Calculated properties

When cubic Ba₂AuCu [Fm3̄m] is calculated with SCAN, the calculated band gap is 0.00 eV.
We ran DFT-PBEsol on orthorhombic MoPAs [Cmc2₁] ((001) biaxial strain, ε = -1.5%) and found that its volume is 15.2 Å³/atom.
When Hf3N4 [C2/m] is calculated with DFT-r2SCAN, the calculated smallest direct gap is 1.363 eV. Experimentally, Hf3N4 (I-43d) has a band gap of 2.05 eV (soft X-ray absorption and emission spectroscopy).
We ran evGW0@r2SCAN on rhombohedral ordered MgS₀.₂Se₀.₂Te₀.₆ [R3m] and found that its calculated smallest direct gap is 3.236 eV.